Relaxed structures from a DFT study of interstitial Pt in AlSb (F-43m)

They can include metastable forms and reference structures, such as a clean host or a free molecule. Learned potentials proposed many of the starting structures, and made any amorphous part.

A periodic cell (Al27PtSb27, charge -1, net moment 1 μB), relaxed in r2SCAN+rVV10 with forces of up to 0.11 eV/Å left:
55
Lattice="9.2372 0 -9.2372 0 9.2372 -9.2372 9.2372 9.2372 0" pbc="T T T"
Al 15.37 15.418 -18.417
Sb 10.921 10.627 -16.855
Sb 13.828 13.846 -16.929
Sb 16.941 16.963 -16.924
Al 9.202 6.18 -15.354
Al 6.153 9.243 -15.376
Al 9.332 12.208 -15.413
Al 15.374 12.361 -15.358
Al 12.304 15.392 -15.38
Sb 10.746 13.855 -13.852
Sb 10.644 7.739 -13.777
Sb 7.685 10.805 -13.845
Sb 13.814 10.9 -13.805
Sb 16.946 13.847 -13.813
Sb 13.852 16.93 -13.841
Al 9.252 3.061 -12.256
Al 6.154 6.154 -12.293
Al 3.076 9.236 -12.306
Al 6.156 12.326 -12.292
Al 12.267 12.37 -12.26
Al 9.231 15.382 -12.289
Al 9.149 9.27 -12.246
Sb 10.926 4.657 -10.905
Sb 16.882 10.638 -10.901
Sb 4.617 10.78 -10.763
Sb 10.771 16.933 -10.765
Sb 7.681 7.68 -10.72
Sb 10.737 10.8 -10.729
Sb 7.664 13.886 -10.742
Sb 13.861 13.853 -10.739
Sb 13.797 7.742 -10.62
Al 9.343 6.104 -9.331
Al 15.424 12.215 -9.318
Al 9.25 0.043 -9.23
Al 12.272 3.054 -9.228
Al 6.159 9.249 -9.217
Al 9.204 12.344 -9.195
Al 12.298 15.384 -9.223
Al 12.252 9.27 -9.139
Sb 7.865 4.451 -7.851
Sb 4.684 7.633 -7.74
Sb 10.728 7.681 -7.668
Sb 7.665 10.802 -7.658
Sb 13.86 10.801 -7.678
Sb 10.752 13.885 -7.659
Al 6.348 5.996 -6.339
Al 9.221 9.251 -6.15
Al 12.299 12.322 -6.153
Al 3.237 9.055 -5.94
Pt 4.949 7.432 -4.894
Sb 4.715 4.573 -4.712
Sb 7.753 7.635 -4.66
Sb 10.77 10.781 -4.612
Al 3.268 6.338 -3.243
Al 5.961 9.076 -3.202

A periodic cell (Al27PtSb27, charge -2), relaxed in r2SCAN+rVV10 with forces of up to 0.14 eV/Å left:
55
Lattice="9.2372 0 -9.2372 0 9.2372 -9.2372 9.2372 9.2372 0" pbc="T T T"
Al 12.247 12.269 -18.424
Al 15.39 15.406 -18.436
Sb 13.847 13.846 -16.954
Sb 10.673 10.797 -16.879
Sb 16.929 16.963 -16.927
Al 9.227 6.181 -15.377
Al 15.384 12.322 -15.388
Al 12.381 15.428 -15.425
Sb 13.831 10.789 -13.854
Sb 10.924 13.875 -13.916
Sb 10.778 7.726 -13.836
Sb 7.673 10.676 -13.794
Sb 16.922 13.87 -13.842
Sb 13.842 16.972 -13.843
Al 9.236 3.091 -12.305
Al 6.152 6.188 -12.302
Al 12.306 6.208 -12.275
Al 9.266 9.253 -12.273
Al 15.4 9.322 -12.295
Al 12.355 12.367 -12.31
Al 12.175 18.359 -12.273
Al 6.035 12.222 -12.203
Sb 10.53 16.727 -10.946
Sb 10.796 4.633 -10.777
Sb 7.693 7.743 -10.765
Sb 13.879 7.744 -10.756
Sb 10.787 10.844 -10.763
Sb 4.477 10.658 -10.714
Sb 16.944 10.811 -10.731
Sb 7.595 13.806 -10.689
Sb 13.853 13.905 -10.738
Al 9.289 6.219 -9.295
Al 12.241 15.487 -9.274
Al 9.286 18.425 -9.28
Al 6.202 3.161 -9.215
Al 6.093 9.187 -9.18
Al 12.349 9.307 -9.224
Al 9.206 12.349 -9.213
Sb 7.774 4.718 -7.792
Sb 10.81 7.75 -7.703
Sb 7.668 10.783 -7.718
Sb 13.887 10.851 -7.67
Sb 10.761 13.884 -7.696
Sb 4.63 7.609 -7.611
Al 3.063 9.247 -6.198
Al 9.249 9.309 -6.182
Al 6.149 0.011 -6.145
Al 3.049 3.11 -6.144
Al 9.12 3.219 -6.018
Al 6.295 6.078 -6.01
Pt 7.293 4.239 -4.664
Sb 4.491 4.621 -4.557
Sb 7.68 7.893 -4.644
Sb 10.782 10.787 -4.61
Al 8.846 5.798 -3.481

A periodic cell (Al64PtSb64, charge +2), relaxed in r2SCAN+rVV10:
129
Lattice="-12.3163 0 12.3163 0 12.3163 12.3163 -12.3163 12.3163 0" pbc="T T T"
Al -6.154 6.152 0.004
Al -6.149 3.08 3.098
Al -9.244 6.167 3.081
Al -12.335 9.256 3.079
Sb -4.625 4.638 4.619
Sb -7.71 7.715 4.608
Sb -10.786 10.788 4.613
Sb -13.899 13.905 4.576
Al -6.175 6.176 6.15
Al -15.393 9.257 6.14
Al -12.404 12.334 6.069
Al -6.165 0.006 6.16
Al -9.242 3.091 6.156
Al -3.107 3.098 6.162
Al -9.252 9.246 6.157
Al -6.15 12.316 6.176
Sb -7.705 4.63 7.689
Sb -10.786 7.702 7.69
Sb -4.627 7.706 7.682
Sb -7.678 10.743 7.695
Sb -13.859 10.79 7.691
Sb -10.769 13.679 7.705
Sb -16.947 13.861 7.695
Sb -13.88 16.948 7.686
Pt -9.973 16.084 8.503
Al -12.32 3.091 9.231
Al -6.172 3.088 9.227
Al -15.395 6.167 9.23
Al -9.244 6.166 9.231
Al -3.111 6.162 9.22
Al -12.318 9.247 9.224
Al -15.412 12.322 9.225
Al -9.283 18.452 9.19
Al -6.15 9.222 9.251
Al -9.188 12.25 9.289
Al -12.334 15.474 9.251
Sb -13.902 20.058 10.727
Sb -10.786 4.63 10.768
Sb -13.867 7.715 10.765
Sb -7.696 7.682 10.779
Sb -10.779 10.743 10.799
Sb -16.954 10.777 10.775
Sb -4.631 10.79 10.772
Sb -13.828 13.829 10.753
Sb -20.025 13.866 10.765
Sb -7.704 13.875 10.774
Sb -16.94 16.928 10.767
Sb -10.817 16.927 10.954
Al -15.376 3.079 12.325
Al -9.249 3.087 12.302
Al -12.325 6.175 12.3
Al -9.224 9.221 12.327
Al -15.404 9.252 12.31
Al -3.102 9.265 12.315
Al -18.484 12.337 12.306
Al -12.298 12.317 12.325
Al -6.164 12.335 12.311
Al -15.384 15.405 12.288
Al -18.475 18.464 12.316
Al -12.395 18.613 12.331
Al -9.206 15.375 12.389
Sb -13.856 4.637 13.849
Sb -10.794 7.705 13.849
Sb -20.017 10.775 13.835
Sb -7.702 10.791 13.844
Sb -23.097 13.858 13.842
Sb -16.941 13.87 13.85
Sb -4.626 13.866 13.848
Sb -20.025 16.928 13.849
Sb -13.854 16.939 13.833
Sb -16.946 20.015 13.845
Sb -13.862 23.103 13.846
Sb -16.939 7.705 13.85
Sb -13.867 10.785 13.853
Sb -10.78 13.843 13.887
Sb -7.679 16.942 13.887
Sb -10.771 20.04 13.862
Al -12.314 3.095 15.365
Al -15.396 6.173 15.394
Al -9.255 6.161 15.365
Al -12.325 9.248 15.393
Al -18.481 9.251 15.386
Al -6.159 9.265 15.374
Al -21.567 12.319 15.377
Al -15.401 12.337 15.39
Al -9.23 12.313 15.411
Al -3.098 12.324 15.377
Al -18.504 15.405 15.407
Al -12.314 15.418 15.396
Al -15.409 18.489 15.383
Sb -13.855 7.702 16.938
Sb -16.939 10.784 16.923
Sb -10.794 10.789 16.932
Sb -13.869 13.881 16.923
Sb -7.701 13.859 16.943
Sb -23.103 16.944 16.909
Sb -16.959 16.939 16.937
Sb -10.78 16.948 16.936
Sb -13.867 20.013 16.923
Sb -20.063 20.058 16.889
Sb -16.944 23.102 16.93
Sb -20.038 13.825 16.961
Al -18.461 18.612 18.399
Al -12.315 6.159 18.473
Al -15.399 9.248 18.467
Al -9.253 9.273 18.474
Al -12.328 12.342 18.462
Al -15.397 15.418 18.477
Al -21.54 15.47 18.456
Al -12.324 18.486 18.467
Sb -13.857 10.787 19.996
Sb -16.904 13.841 20.011
Sb -10.786 13.868 20.005
Sb -19.838 16.921 19.972
Sb -13.857 16.949 20.01
Sb -23.102 20.026 20.001
Sb -16.928 20.041 20.019
Sb -20.022 23.098 20.018
Al -12.315 9.27 21.535
Al -9.247 12.333 21.544
Al -15.38 12.311 21.56
Al -18.403 15.371 21.587
Al -18.5 21.552 21.556
Sb -13.847 13.858 23.088
Sb -16.905 16.94 23.111
Sb -20.038 19.945 23.066
Sb -23.088 23.095 23.083
Al -12.315 12.32 24.624
Al -21.549 21.55 24.604

A periodic cell (Al64PtSb64, charge +1, net moment 1 μB), relaxed in r2SCAN+rVV10:
129
Lattice="-12.3163 0 12.3163 0 12.3163 12.3163 -12.3163 12.3163 0" pbc="T T T"
Al -9.251 9.27 0.054
Al -9.216 6.162 3.071
Al -12.319 9.243 3.095
Al -6.154 9.229 3.073
Al -9.234 12.329 3.1
Sb -4.61 4.603 4.608
Sb -7.685 7.693 4.616
Sb -10.768 10.772 4.626
Sb -13.846 13.841 4.604
Al -6.054 0.019 6.051
Al -12.291 6.148 6.146
Al -6.146 6.151 6.145
Al -15.382 15.384 6.142
Al -9.222 3.082 6.153
Al -15.368 9.214 6.161
Al -9.227 9.23 6.154
Al -12.318 12.304 6.158
Al -9.229 15.369 6.162
Sb -7.687 4.621 7.686
Sb -10.763 7.689 7.687
Sb -4.618 7.695 7.683
Sb -13.851 10.76 7.703
Sb -7.687 10.767 7.685
Sb -16.923 13.847 7.696
Sb -10.778 13.836 7.697
Sb -13.848 16.924 7.689
Al -9.246 0.068 9.247
Al -12.319 3.097 9.231
Al -6.153 3.083 9.222
Al -15.365 6.159 9.224
Al -9.228 6.155 9.228
Al -3.073 6.165 9.215
Al -12.301 9.225 9.229
Al -6.154 9.233 9.227
Al -0.055 9.277 9.246
Al -15.402 12.29 9.236
Al -9.23 12.301 9.226
Al -3.102 12.335 9.232
Al -12.308 15.387 9.232
Al -6.168 15.376 9.225
Sb -10.768 4.622 10.768
Sb -13.84 7.694 10.773
Sb -7.688 7.69 10.761
Sb -16.973 10.756 10.781
Sb -10.768 10.765 10.766
Sb -4.628 10.779 10.765
Sb -13.86 13.84 10.774
Sb -7.704 13.843 10.769
Sb -20.006 13.884 10.79
Sb -16.918 16.932 10.752
Sb -10.787 16.949 10.781
Sb -13.88 20.021 10.78
Al -9.231 3.1 12.321
Al -18.37 6.071 12.326
Al -12.307 6.153 12.31
Al -6.148 6.151 12.292
Al -15.389 9.234 12.301
Al -9.229 9.227 12.3
Al -3.097 9.246 12.314
Al -18.479 12.329 12.323
Al -12.305 12.306 12.307
Al -6.163 12.311 12.312
Al -15.39 15.398 12.305
Al -9.235 15.393 12.303
Al -12.321 18.501 12.316
Sb -13.846 4.604 13.844
Sb -10.771 7.698 13.842
Sb -13.848 10.769 13.849
Sb -7.703 10.765 13.846
Sb -23.074 13.838 13.835
Sb -4.605 13.84 13.845
Sb -19.995 16.943 13.849
Sb -13.86 16.942 13.846
Sb -7.689 16.924 13.847
Sb -16.933 19.995 13.841
Sb -13.832 23.079 13.83
Sb -16.919 7.693 13.855
Sb -20.01 10.8 13.883
Sb -10.773 13.847 13.854
Sb -16.925 13.864 13.855
Sb -10.786 20.015 13.881
Al -15.385 6.141 15.385
Al -9.226 6.163 15.37
Al -12.299 9.236 15.391
Al -6.163 9.218 15.366
Al -15.385 12.317 15.385
Al -9.236 12.297 15.396
Al -24.623 15.368 15.366
Al -18.467 15.404 15.396
Al -12.312 15.403 15.381
Al -6.143 15.383 15.381
Al -15.401 18.471 15.398
Al -15.368 24.617 15.367
Sb -13.857 7.694 16.918
Sb -16.921 10.765 16.918
Sb -7.696 13.849 16.922
Sb -19.993 13.855 16.939
Sb -13.855 13.866 16.922
Sb -23.053 16.889 16.891
Sb -16.947 16.946 16.946
Sb -10.753 16.927 16.915
Sb -20.018 20.011 16.919
Sb -13.843 19.991 16.933
Sb -16.893 23.038 16.892
Sb -10.776 10.765 16.965
Al -12.327 6.074 18.37
Al -15.391 9.232 18.47
Al -18.463 12.301 18.463
Al -12.322 12.331 18.474
Al -15.397 15.404 18.466
Al -18.493 18.488 18.488
Al -21.511 21.556 18.485
Sb -13.885 10.805 20.007
Sb -16.944 13.86 19.993
Sb -10.789 13.882 20.005
Sb -20.021 16.912 20.012
Sb -13.846 16.938 19.993
Sb -23.262 19.987 19.997
Sb -16.919 20.003 20.014
Sb -19.984 23.258 19.984
Pt -20.812 20.797 20.821
Al -21.548 18.472 21.532
Al -18.486 21.548 21.507
Sb -13.834 13.838 23.074
Sb -16.89 16.89 23.05
Sb -23.066 23.083 23.066
Sb -20.01 19.971 23.262
Al -15.367 15.366 24.621
Al -24.607 24.618 24.607

A periodic cell (Al64PtSb64), relaxed in r2SCAN+rVV10:
129
Lattice="-12.3163 0 12.3163 0 12.3163 12.3163 -12.3163 12.3163 0" pbc="T T T"
Al -9.245 9.246 0.049
Al -12.316 9.231 3.085
Al -9.233 12.317 3.085
Sb -4.609 4.605 4.609
Sb -7.686 7.684 4.61
Sb -10.768 10.768 4.619
Sb -13.844 13.84 4.611
Al -6.148 6.143 6.147
Al -15.387 15.381 6.146
Al -12.319 18.376 6.069
Al -15.371 9.214 6.162
Al -9.227 9.224 6.15
Al -12.308 12.306 6.159
Al -9.217 15.371 6.163
Sb -7.686 4.603 7.686
Sb -10.767 7.684 7.687
Sb -4.61 7.684 7.686
Sb -13.849 10.769 7.698
Sb -7.689 10.765 7.688
Sb -16.922 13.839 7.681
Sb -10.772 13.847 7.697
Sb -13.845 16.914 7.685
Al -9.247 0.043 9.245
Al -9.227 6.145 9.226
Al -15.374 6.158 9.217
Al -12.307 9.224 9.228
Al -6.151 9.223 9.227
Al -0.049 9.246 9.245
Al -15.396 12.302 9.239
Al -9.23 12.304 9.229
Al -3.086 12.316 9.233
Al -18.463 15.381 9.222
Al -12.3 15.396 9.241
Al -6.164 15.371 9.218
Al -15.387 18.461 9.221
Sb -10.771 4.614 10.769
Sb -13.851 7.693 10.771
Sb -7.689 7.683 10.766
Sb -16.957 10.774 10.772
Sb -10.768 10.762 10.767
Sb -4.62 10.767 10.769
Sb -13.846 13.846 10.77
Sb -7.699 13.846 10.772
Sb -20.006 13.871 10.784
Sb -16.921 16.918 10.762
Sb -10.773 16.963 10.772
Sb -13.875 20.002 10.781
Al -9.234 3.082 12.318
Al -12.31 6.154 12.307
Al -15.399 9.237 12.301
Al -9.23 9.224 12.306
Al -3.086 9.23 12.315
Al -18.474 12.321 12.322
Al -12.309 12.304 12.307
Al -6.16 12.305 12.308
Al -15.386 15.384 12.311
Al -9.242 15.396 12.299
Al -6.069 18.375 12.318
Al -18.462 18.458 12.299
Al -12.324 18.477 12.323
Sb -13.845 4.607 13.844
Sb -16.921 7.678 13.841
Sb -10.775 7.693 13.848
Sb -13.85 10.767 13.847
Sb -7.7 10.769 13.848
Sb -23.087 13.832 13.835
Sb -10.771 13.846 13.844
Sb -4.612 13.84 13.843
Sb -19.999 16.927 13.846
Sb -7.686 16.913 13.844
Sb -16.93 19.997 13.846
Sb -13.837 23.079 13.836
Sb -20.003 10.785 13.875
Sb -16.927 13.856 13.857
Sb -13.857 16.926 13.856
Sb -10.783 20.002 13.875
Al -15.387 6.144 15.385
Al -9.22 6.158 15.371
Al -18.463 9.219 15.385
Al -12.305 9.236 15.396
Al -6.165 9.214 15.371
Al -15.389 12.309 15.386
Al -9.241 12.302 15.395
Al -24.626 15.367 15.37
Al -18.463 15.398 15.399
Al -12.312 15.384 15.385
Al -6.147 15.381 15.387
Al -15.398 18.462 15.397
Al -9.221 18.461 15.386
Al -15.369 24.622 15.369
Sb -13.843 7.677 16.92
Sb -16.924 10.76 16.923
Sb -19.999 13.846 16.929
Sb -7.681 13.838 16.921
Sb -13.858 13.854 16.926
Sb -23.047 16.884 16.888
Sb -10.761 16.917 16.92
Sb -16.95 16.95 16.949
Sb -20.023 20.016 16.92
Sb -13.846 19.996 16.929
Sb -16.885 23.04 16.884
Sb -10.774 10.771 16.953
Al -18.382 24.623 18.382
Al -15.386 9.219 18.463
Al -18.463 12.299 18.463
Al -12.323 12.318 18.473
Al -15.4 15.396 18.461
Al -9.222 15.38 18.463
Al -18.498 18.496 18.496
Al -12.3 18.457 18.461
Al -21.55 21.542 18.487
Sb -13.877 10.784 20.004
Sb -16.93 13.846 19.999
Sb -10.787 13.87 20.004
Sb -20.019 16.92 20.019
Sb -13.848 16.926 19.997
Sb -23.252 19.99 19.978
Sb -16.921 20.017 20.019
Sb -19.988 23.241 19.984
Pt -20.775 20.763 20.777
Al -12.32 15.397 21.549
Al -21.542 18.489 21.544
Al -18.487 21.542 21.547
Sb -16.888 16.883 23.047
Sb -13.835 13.831 23.086
Sb -23.058 23.055 23.058
Sb -19.977 19.991 23.253
Al -15.37 15.366 24.626
Al -24.6 24.593 24.6

A periodic cell (Al64PtSb64, charge -2), relaxed in r2SCAN+rVV10 with forces of up to 0.11 eV/Å left:
129
Lattice="-12.3163 0 12.3163 0 12.3163 12.3163 -12.3163 12.3163 0" pbc="T T T"
Al -6.133 6.129 0.021
Al -9.259 9.255 0.065
Al -3.075 0.01 3.077
Al -6.162 3.089 3.079
Al -12.334 9.239 3.097
Sb -4.612 4.628 4.619
Sb -7.702 7.707 4.621
Sb -10.785 10.793 4.627
Sb -13.852 13.871 4.617
Al -6.124 0.027 6.125
Al -0.017 6.131 6.136
Al -15.346 9.236 6.132
Al -9.232 15.349 6.144
Al -9.233 3.071 6.162
Al -6.157 6.166 6.162
Al -9.246 9.246 6.165
Al -12.324 12.33 6.174
Al -15.391 15.404 6.168
Sb -7.693 4.62 7.705
Sb -10.788 7.694 7.697
Sb -4.618 7.708 7.707
Sb -13.859 10.791 7.7
Sb -7.702 10.787 7.705
Sb -16.917 13.859 7.696
Sb -10.79 13.862 7.709
Sb -13.856 16.93 7.709
Al -9.241 0.048 9.242
Al -12.324 3.097 9.229
Al -15.35 6.136 9.223
Al -9.239 6.163 9.244
Al -12.329 9.238 9.238
Al -6.161 9.249 9.249
Al -9.248 12.324 9.248
Al -6.143 15.35 9.234
Al -18.468 15.388 9.243
Al -15.394 18.478 9.248
Al -0.064 9.259 9.262
Al -15.424 12.293 9.263
Al -12.314 15.407 9.27
Sb -10.782 4.627 10.789
Sb -13.865 7.7 10.784
Sb -7.695 7.7 10.79
Sb -16.999 10.759 10.769
Sb -10.785 10.773 10.784
Sb -4.625 10.796 10.789
Sb -13.866 13.845 10.776
Sb -20.016 13.871 10.797
Sb -7.709 13.863 10.791
Sb -16.928 16.928 10.787
Sb -10.792 16.976 10.794
Sb -13.881 20.024 10.81
Al -15.392 3.094 12.309
Al -12.319 6.181 12.321
Al -9.239 9.241 12.33
Al -3.095 9.242 12.336
Al -15.418 9.259 12.3
Al -24.613 12.317 12.303
Al -18.47 12.328 12.332
Al -12.326 12.316 12.326
Al -6.174 12.332 12.326
Al -21.54 15.41 12.328
Al -15.391 15.382 12.335
Al -9.268 15.408 12.317
Al -18.468 18.473 12.331
Al -12.348 18.472 12.348
Sb -13.853 4.63 13.857
Sb -16.925 7.699 13.858
Sb -10.783 7.703 13.866
Sb -20.021 10.803 13.88
Sb -13.858 10.763 13.858
Sb -7.7 10.792 13.861
Sb -10.776 13.845 13.867
Sb -23.089 13.864 13.857
Sb -16.946 13.868 13.879
Sb -4.614 13.872 13.854
Sb -19.978 16.902 13.864
Sb -13.886 16.941 13.888
Sb -7.705 16.928 13.861
Sb -16.902 19.988 13.867
Sb -10.808 20.021 13.883
Sb -13.848 23.108 13.852
Al -6.132 9.238 15.348
Al -12.306 3.094 15.396
Al -9.223 6.137 15.35
Al -15.388 6.176 15.398
Al -18.472 9.244 15.392
Al -12.3 9.261 15.419
Al -21.545 12.339 15.414
Al -15.388 12.322 15.389
Al -9.262 12.296 15.425
Al -12.333 15.382 15.393
Al -9.245 18.476 15.398
Al -18.371 15.475 15.479
Al -15.486 18.373 15.487
Sb -20.026 20.038 16.795
Sb -13.853 7.706 16.935
Sb -16.933 10.783 16.94
Sb -19.982 13.869 16.912
Sb -13.879 13.869 16.947
Sb -7.694 13.861 16.919
Sb -23.067 16.933 16.933
Sb -10.778 16.919 16.933
Sb -13.864 19.985 16.904
Sb -16.919 23.082 16.921
Sb -10.769 10.763 16.999
Sb -17.138 17.125 17.14
Al -15.478 15.474 18.374
Al -15.389 9.247 18.481
Al -18.475 12.33 18.479
Al -12.331 12.33 18.472
Al -12.327 18.467 18.467
Al -21.484 21.482 18.491
Al -19.125 19.124 19.123
Sb -13.879 10.81 20.027
Sb -16.91 13.87 19.988
Sb -10.797 13.873 20.019
Sb -20.043 16.799 20.044
Sb -13.863 16.902 19.981
Sb -23.268 20.02 20.032
Sb -16.794 20.034 20.023
Sb -20.006 23.248 20.006
Pt -20.543 20.488 20.542
Al -21.522 18.458 21.523
Al -18.492 21.479 21.482
Al -15.411 12.344 21.552
Sb -13.85 13.865 23.096
Sb -16.93 16.932 23.069
Sb -23.078 23.086 23.081
Sb -20.029 20.017 23.268

A periodic cell (Al64PtSb64, charge -1, net moment 1 μB), relaxed in r2SCAN+rVV10:
129
Lattice="-12.3163 0 12.3163 0 12.3163 12.3163 -12.3163 12.3163 0" pbc="T T T"
Al -6.117 6.118 0.02
Al -9.245 9.249 0.029
Al -3.072 0.007 3.071
Al -6.164 3.089 3.081
Al -9.243 6.168 3.085
Al -12.322 9.245 3.091
Al -6.165 9.248 3.084
Sb -4.624 4.632 4.62
Sb -7.707 7.712 4.627
Sb -10.789 10.797 4.631
Sb -13.859 13.87 4.616
Al -6.117 0.021 6.114
Al -0.021 6.118 6.116
Al -15.35 9.25 6.141
Al -9.249 15.355 6.146
Al -9.241 3.087 6.162
Al -3.085 3.089 6.159
Al -12.327 6.169 6.165
Al -6.165 6.17 6.162
Al -3.085 9.247 6.164
Al -9.249 9.253 6.168
Al -12.329 12.334 6.174
Al -6.166 12.33 6.166
Sb -7.705 4.632 7.702
Sb -10.788 7.71 7.707
Sb -4.629 7.711 7.705
Sb -13.865 10.801 7.711
Sb -7.708 10.792 7.708
Sb -16.935 13.869 7.696
Sb -10.799 13.868 7.715
Sb -13.867 16.937 7.701
Al -9.244 0.029 9.241
Al -12.321 3.096 9.236
Al -6.164 3.088 9.239
Al -15.352 6.144 9.245
Al -9.246 6.171 9.246
Al -3.087 6.168 9.241
Al -0.03 9.249 9.245
Al -12.329 9.252 9.246
Al -6.168 9.252 9.248
Al -9.25 12.331 9.249
Al -3.092 12.331 9.238
Al -6.146 15.355 9.248
Al -9.233 18.457 9.232
Al -15.42 12.324 9.261
Al -12.326 15.419 9.266
Sb -10.79 4.637 10.788
Sb -13.865 7.717 10.793
Sb -7.707 7.711 10.787
Sb -16.98 10.81 10.804
Sb -10.789 10.79 10.789
Sb -4.633 10.797 10.788
Sb -20.022 13.874 10.785
Sb -13.873 13.869 10.791
Sb -7.717 13.868 10.797
Sb -16.942 16.944 10.782
Sb -10.816 16.98 10.813
Sb -13.874 20.026 10.79
Al -15.383 3.079 12.315
Al -9.237 3.095 12.319
Al -12.326 6.184 12.325
Al -6.165 6.169 12.326
Al -3.092 9.246 12.321
Al -15.418 9.268 12.317
Al -9.248 9.251 12.328
Al -12.333 12.33 12.331
Al -6.177 12.335 12.328
Al -15.408 15.408 12.342
Al -9.27 15.418 12.323
Al -18.483 12.364 12.357
Al -12.368 18.486 12.365
Sb -23.091 13.855 13.845
Sb -13.849 23.099 13.848
Sb -13.858 4.631 13.858
Sb -16.936 7.708 13.862
Sb -10.795 7.716 13.865
Sb -20.023 10.796 13.871
Sb -13.872 10.791 13.87
Sb -7.713 10.801 13.863
Sb -16.959 13.909 13.907
Sb -10.793 13.869 13.871
Sb -4.618 13.87 13.858
Sb -19.998 16.919 13.858
Sb -7.706 16.938 13.864
Sb -13.913 16.96 13.912
Sb -16.915 20.004 13.859
Sb -10.791 20.026 13.871
Al -6.142 9.25 15.349
Al -12.315 3.079 15.383
Al -9.246 6.144 15.351
Al -15.399 6.172 15.397
Al -12.322 9.266 15.416
Al -21.554 12.331 15.408
Al -15.406 12.345 15.404
Al -9.265 12.323 15.418
Al -12.344 15.408 15.407
Al -18.419 15.501 15.498
Al -15.504 18.422 15.503
Sb -20.065 20.069 16.811
Sb -13.865 7.707 16.935
Sb -16.941 10.788 16.941
Sb -19.999 13.867 16.92
Sb -7.699 13.869 16.932
Sb -23.078 16.921 16.918
Sb -10.784 16.944 16.941
Sb -13.86 20.003 16.914
Sb -16.917 23.081 16.916
Sb -10.81 10.81 16.978
Sb -13.91 13.91 16.958
Sb -17.164 17.16 17.163
Al -15.5 15.502 18.419
Al -12.361 12.363 18.482
Al -21.541 21.541 18.456
Al -18.974 18.975 18.972
Sb -13.873 10.795 20.023
Sb -16.921 13.867 19.999
Sb -10.789 13.874 20.02
Sb -13.86 16.92 19.997
Sb -23.211 20.003 19.999
Sb -20 23.208 19.995
Sb -20.07 16.817 20.07
Sb -16.811 20.068 20.063
Pt -20.482 20.472 20.48
Al -18.459 21.54 21.536
Sb -13.846 13.855 23.091
Sb -16.919 16.921 23.078
Sb -23.079 23.082 23.078
Sb -20 20.002 23.209
Al -24.619 24.625 24.618

A periodic cell (Al27PtSb27), relaxed in r2SCAN+rVV10 with forces of up to 0.13 eV/Å left:
55
Lattice="9.2372 0 -9.2372 0 9.2372 -9.2372 9.2372 9.2372 0" pbc="T T T"
Sb 10.576 10.838 -16.917
Sb 13.781 13.857 -16.938
Sb 16.864 16.936 -16.911
Al 12.279 9.251 -15.408
Al 15.32 12.311 -15.404
Al 18.418 15.393 -15.386
Al 9.216 12.406 -15.273
Sb 10.724 7.708 -13.871
Sb 16.868 13.853 -13.862
Sb 13.815 16.944 -13.861
Sb 7.676 10.799 -13.819
Sb 13.796 10.777 -13.845
Sb 10.786 13.914 -13.778
Al 12.251 6.162 -12.314
Al 9.19 9.222 -12.295
Al 15.324 9.252 -12.295
Al 12.292 12.303 -12.279
Al 18.409 12.322 -12.315
Al 6.221 12.4 -12.277
Al 15.335 15.387 -12.316
Al 9.25 15.452 -12.236
Sb 4.567 10.842 -10.922
Sb 10.711 4.617 -10.776
Sb 7.606 7.703 -10.768
Sb 13.794 7.697 -10.769
Sb 10.729 10.771 -10.762
Sb 16.865 10.79 -10.77
Sb 13.823 13.847 -10.751
Sb 7.71 13.912 -10.703
Sb 10.789 16.988 -10.696
Al 6.123 3.085 -9.194
Al 12.257 3.068 -9.238
Al 9.17 6.163 -9.241
Al 15.322 6.17 -9.209
Al 6.072 9.234 -9.21
Al 12.268 9.235 -9.219
Al 18.374 9.237 -9.226
Al 9.203 12.292 -9.199
Al 12.276 15.352 -9.203
Pt 3.764 9.953 -8.494
Sb 7.678 4.621 -7.654
Sb 10.713 7.697 -7.695
Sb 7.631 10.773 -7.695
Sb 13.81 10.778 -7.679
Sb 10.727 13.837 -7.665
Sb 4.622 7.53 -7.615
Al 12.278 6.178 -6.164
Al 9.187 9.254 -6.165
Al 6.125 0.03 -6.13
Al 3.057 3.084 -6.129
Al 6.222 6.136 -6.028
Sb 4.598 4.617 -4.571
Sb 10.713 10.791 -4.626
Sb 7.703 7.741 -4.544
Al 12.255 9.24 -3.115

A periodic cell (Al27PtSb27), relaxed in r2SCAN+rVV10:
55
Lattice="9.2372 0 -9.2372 0 9.2372 -9.2372 9.2372 9.2372 0" pbc="T T T"
Sb 10.719 10.832 -16.927
Sb 13.866 13.857 -16.947
Sb 16.926 16.955 -16.925
Al 15.339 18.395 -15.337
Sb 10.814 7.728 -13.92
Sb 7.589 10.81 -13.871
Sb 13.873 10.791 -13.862
Sb 10.728 13.827 -13.895
Sb 16.947 13.858 -13.869
Sb 13.806 16.864 -13.813
Al 9.31 9.335 -12.416
Al 9.228 3.088 -12.306
Al 12.351 12.372 -12.338
Al 15.407 15.361 -12.301
Al 12.284 18.43 -12.284
Al 6.1 12.249 -12.209
Sb 10.957 4.623 -10.959
Sb 7.721 7.807 -10.915
Sb 13.925 7.731 -10.805
Sb 10.81 10.834 -10.803
Sb 7.687 13.842 -10.782
Sb 4.572 10.702 -10.698
Sb 16.936 10.842 -10.714
Sb 13.904 13.837 -10.719
Sb 10.747 16.895 -10.749
Al 9.609 6.463 -9.618
Al 12.422 9.335 -9.301
Al 9.236 0.012 -9.233
Al 12.3 3.086 -9.224
Al 3.095 6.146 -9.227
Al 6.181 9.187 -9.209
Al 9.242 12.322 -9.239
Al 6.175 15.399 -9.237
Al 6.321 3.237 -9.088
Sb 8.053 5.074 -8.008
Sb 4.647 7.647 -7.668
Sb 10.907 7.806 -7.725
Sb 7.71 10.766 -7.709
Sb 10.783 13.846 -7.684
Sb 13.883 10.817 -7.587
Pt 6.58 3.424 -6.578
Al 9.097 3.217 -6.303
Al 6.288 6.039 -6.285
Al 12.294 6.121 -6.173
Al 9.209 9.185 -6.179
Al 3.1 9.282 -6.21
Al 6.17 12.313 -6.171
Al 9.239 15.403 -6.171
Al 12.215 12.251 -6.102
Sb 4.677 4.495 -4.673
Sb 7.667 7.65 -4.64
Sb 10.702 10.704 -4.576
Al 3.231 6.228 -3.222
Al 9.228 6.141 -3.097
Al 6.222 9.286 -3.086
